Computed values

Calculations on PbPd2Sc2 [P4/mbm] (+3% biaxial strain in the (110) plane) with DFT-r2SCAN yield a unit-cell parameter a of 7.661 Å, a lattice parameter c of 3.420 Å, a density of 8.453 g/cc, an average nearest-neighbor distance of 2.821 Å, a shortest Pb nearest-neighbour distance of 2.964 Å and a maximum first-shell Pb–neighbour separation r_max of 3.420 Å. With rVV10, we obtain for ErSeI [Pmmn] (+1% biaxial strain in the (001) plane) (remark: not the ground state) a unit-cell parameter a of 4.265 Å, a lattice constant b of 5.727 Å, a lattice parameter c of 8.557 Å, a density of 5.929 g/cc, an average nearest-neighbor distance of 2.936 Å and a shortest I nearest-neighbour distance of 3.058 Å. With DFT-r2SCAN, we obtain for Ni2YB2 [Fddd] (-1% uniaxial strain along [001]) a unit-cell parameter a of 5.841 Å, a lattice constant b of 9.090 Å, a lattice parameter c of 9.200 Å, a density of 6.199 g/cc, an average nearest-neighbor distance of 2.104 Å and a shortest Y nearest-neighbour distance of 2.798 Å. With DFT-r2SCAN, we obtain for Mo3W2Ta3 [Imm2] (+0.5% biaxial strain in the (010) plane) a unit-cell parameter a of 3.218 Å, a lattice constant b of 4.544 Å, a lattice parameter c of 18.18 Å, a density of 14.97 g/cc, an average nearest-neighbor distance of 2.743 Å and a shortest W nearest-neighbour distance of 2.702 Å. With DFT-r2SCAN, we obtain for AlAg2ZnBa4 [Pmm2] (Pmm2 order with 50% unlike pairs) a unit-cell parameter a of 4.793 Å, a lattice constant b of 5.178 Å, a lattice parameter c of 11.71 Å, a density of 4.897 g/cc and an average nearest-neighbor distance of 3.064 Å. With HSE06+D3, we obtain for CBrN [I4mm] (at 4 GPa) a unit-cell parameter a of 4.680 Å, a lattice parameter c of 5.555 Å, a density of 2.891 g/cc and an average nearest-neighbor distance of 1.358 Å. As measured, CBrN (Pmmn) at ambient pressure has a density of 2.015 g/cm³ (293 K). With HSE06+D3, we obtain for C28H12F4N4O2S2 [P-1] (at 4 GPa) a unit-cell parameter a of 6.443 Å, a lattice constant b of 7.520 Å, a lattice parameter c of 11.22 Å, a density of 1.944 g/cc, an average nearest-neighbor distance of 1.232 Å and a shortest F nearest-neighbour distance of 1.325 Å. In experiments on C28H12F4N4O2S2 (P-1), a = 7.971, b = 11.72, c = 7.066 Å (single crystal, 298 K, single-crystal X-ray diffraction, on the paper's own axes). With rev-vdW-DF2, we obtain for NCl [P-1] a unit-cell parameter a of 3.746 Å, a lattice constant b of 5.056 Å, a lattice parameter c of 5.252 Å, a density of 1.742 g/cc, an average nearest-neighbor distance of 1.559 Å and a min. NN distance for N of 1.111 Å. Calculations on La3MgO [Pm-3m] with DFT-r2SCAN yield a unit-cell parameter a of 5.123 Å, a density of 5.645 g/cc, an average nearest-neighbor distance of 2.774 Å, a shortest O nearest-neighbour distance of 2.561 Å and a maximum first-shell O–neighbour separation r_max of 2.561 Å. With r²SCAN+rVV10, we obtain for PtHf2Zr2Se10 [P3m1] (+0.75% uniaxial strain along [11-20]) a unit-cell parameter a of 3.759 Å, a lattice parameter c of 30.23 Å, a density of 6.811 g/cc, an average nearest-neighbor distance of 2.644 Å, a shortest Se nearest-neighbour distance of 2.521 Å and a maximum first-shell Se–neighbour separation r_max of 2.692 Å. With PBE+U, we obtain for SrNiFeF7 [C2] a unit-cell parameter a of 10.79 Å, a lattice constant b of 9.908 Å, a lattice parameter c of 5.470 Å and a lattice angle β of the conventional cell of 117.8 °. With DFT-r2SCAN, we obtain for Sn3Bi2Se3Te3 [C2/m] (+3% biaxial strain in the (010) plane) a unit-cell parameter a of 14.26 Å, a lattice constant b of 6.054 Å, a lattice parameter c of 8.895 Å, a density of 6.396 g/cc, an average nearest-neighbor distance of 2.983 Å and a shortest Sn nearest-neighbour distance of 2.876 Å.